{"compound": "SrS2", "space_group": "C2/c", "system": "on the lattice of SrSe2", "method": "HSE06 hybrid DFT", "calculated lowest direct band-gap energy E_dir [eV]": 2.708}
{"compound": "BiSeBr", "space_group": "P63mc", "method": "rVV10", "calculated lowest direct band-gap energy E_dir [eV]": 1.134, "experimental value": "BiSeBr (Pnma): smallest direct gap 1.54 eV (film, room-temperature photoluminescence peak)"}
{"compound": "AgAlSe2", "space_group": "P3m1", "system": "uniaxially strained by +1.5% along [1-100]", "method": "DD-RSH-CAM", "calculated lowest direct band-gap energy E_dir [eV]": 2.025, "experimental value": "unstrained AgAlSe2 (I-42d): band gap 2.55 eV"}
{"compound": "K2ThGeSeS3", "space_group": "Pm", "system": "same cell size and shape as K2ThSnSeS3", "method": "LAK", "calculated lowest direct band-gap energy E_dir [eV]": 2.669}
{"compound": "SnPbGe3Si3", "space_group": "Pm", "method": "PBEsol0", "calculated lowest direct band-gap energy E_dir [eV]": 1.009}
{"compound": "Cu2GaBS4", "space_group": "I-4", "system": "uniaxially strained by +4.5% along [100]", "method": "LC-ωPBE", "calculated lowest direct band-gap energy E_dir [eV]": 7.680, "energy difference ΔE with respect to the unstrained lattice [meV/atom]": 9.874, "uniaxial stress (tension positive) [GPa]": 4.520}
{"compound": "Rb4Na2PAs", "space_group": "P-6m2", "system": "on the lattice of K4Na2PAs", "method": "r2SCAN meta-GGA", "calculated lowest direct band-gap energy E_dir [eV]": 0.820}
{"compound": "Cs2Cd2SPo2", "space_group": "C2/m", "system": "+3% uniaxial strain along [001], other dimensions held", "method": "mBEEF", "calculated lowest direct band-gap energy E_dir [eV]": 1.320}
{"compound": "ScTaO4", "space_group": "I-4m2", "system": "uniaxially strained by -2.25% along [001]", "method": "WC", "calculated lowest direct band-gap energy E_dir [eV]": 3.021}
{"compound": "SrAu2O4", "space_group": "I4_1/a", "method": "TASK", "calculated lowest direct band-gap energy E_dir [eV]": 2.104}
{"compound": "monoclinic As2Se3", "system": "uniaxially strained by -2% along [001]", "method": "DFT-LDA", "calculated lowest direct band-gap energy E_dir [eV]": 1.495, "experimental value": "unstrained As2Se3 (phase not stated): smallest direct gap 2.0 eV (single crystal, 300 K, optical absorption)"}
{"compound": "ordered Mg0.5Zn0.5O", "space_group": "R3m", "system": "-1.5% (0001) biaxial strain", "method": "M06-HF", "calculated lowest direct band-gap energy E_dir [eV]": 11.02, "experimental value": "Mg0.5Zn0.5O (alloy, P63mc): band gap 4.5 eV (film)"}
{"compound": "Na2PtF6", "space_group": "Fm-3m", "method": "r2SCAN meta-GGA", "calculated lowest direct band-gap energy E_dir [eV]": 2.952}
{"compound": "MgCd2O3", "space_group": "P-3m1", "method": "N12", "calculated lowest direct band-gap energy E_dir [eV]": 0.864}
{"compound": "wurtzite-derived Zn2SbN3", "space_group": "Cmc2_1", "method": "MS-PBEl", "calculated lowest direct band-gap energy E_dir [eV]": 0.283, "experimental value": "Zn2SbN3 (alloy, P63mc): band gap 1.55 eV (film, 4.25 K, near-band-edge photoluminescence)"}
{"compound": "Ag2Cu2TiTe4", "space_group": "I-42m", "system": "+1.5% (001) biaxial strain", "method": "mBEEF", "calculated lowest direct band-gap energy E_dir [eV]": 1.241}
{"compound": "HgBiOSe", "space_group": "C2", "method": "HSE06 hybrid DFT", "calculated lowest direct band-gap energy E_dir [eV]": 2.156}
{"compound": "RbCl2", "space_group": "I4/mmm", "method": "HLE16", "calculated lowest direct band-gap energy E_dir [eV]": 2.420}
{"compound": "tetragonal Ag2CdI4", "space_group": "I-42m", "system": "-2.4% (100) biaxial strain", "method": "HSE06 hybrid DFT", "calculated lowest direct band-gap energy E_dir [eV]": 2.926, "energy difference ΔE with respect to the unstrained lattice [meV/atom]": 2.125, "mean in-plane stress σ∥ (positive = tensile) [GPa]": -0.365}
{"compound": "ZnSiF6", "space_group": "Fm-3m", "method": "DD-r2SCANH", "calculated lowest direct band-gap energy E_dir [eV]": 13.03}
{"compound": "HgZn2S3", "space_group": "C2", "method": "r2SCANh", "calculated lowest direct band-gap energy E_dir [eV]": 2.602}
{"compound": "Ba2SrCl6", "space_group": "P-62m", "system": "+4.5% shear strain between [1-100] and [0001]", "method": "HSE06 hybrid DFT", "calculated lowest direct band-gap energy E_dir [eV]": 5.558}
{"compound": "HgGa4P4Se", "space_group": "R3m", "system": "+0.75% (0001) biaxial strain", "method": "DD-r2SCANH+SOC", "calculated lowest direct band-gap energy E_dir [eV]": 1.609}
{"compound": "ordered In0.25Ga0.75P", "space_group": "R3m", "method": "TPSS", "calculated lowest direct band-gap energy E_dir [eV]": 1.179}
{"compound": "ordered NaCuSe0.5Te0.5", "space_group": "P-6m2", "method": "HSE06 hybrid DFT", "calculated lowest direct band-gap energy E_dir [eV]": 0.677}
{"compound": "Sb2O3", "space_group": "P2_1/c", "system": "-1.2% (010) biaxial strain", "method": "DD-RSH-CAM", "calculated lowest direct band-gap energy E_dir [eV]": 4.070, "experimental value": "unstrained Sb2O3 (Pccn): band gap 3.32 eV (powder, UV-Vis diffuse reflectance)"}
{"compound": "RbIn2TlSe4", "space_group": "P-6m2", "system": "+2% biaxial strain in the (10-10) plane", "method": "DSH+SOC", "calculated lowest direct band-gap energy E_dir [eV]": 1.848}
{"compound": "GaGeTe", "space_group": "C2/m", "system": "uniaxially strained by +1.5% along [100]", "method": "r2SCAN+rVV10", "calculated lowest direct band-gap energy E_dir [eV]": 0.351}
{"compound": "Sr2Mn2OSe2F2", "space_group": "I4/mmm", "method": "DFT-LDA", "calculated lowest direct band-gap energy E_dir [eV]": 0.271}
{"compound": "Hf3ZrO8", "space_group": "P-4m2", "method": "PBE0-1/3", "calculated lowest direct band-gap energy E_dir [eV]": 7.619}
{"compound": "PbBi2TiO6", "space_group": "R3", "system": "on the lattice of PbBi2ZrO6", "method": "B3PW91", "calculated lowest direct band-gap energy E_dir [eV]": 3.988}
{"compound": "Ba3SrCa2S6", "space_group": "Cm", "method": "HSE06 hybrid DFT", "calculated lowest direct band-gap energy E_dir [eV]": 3.329}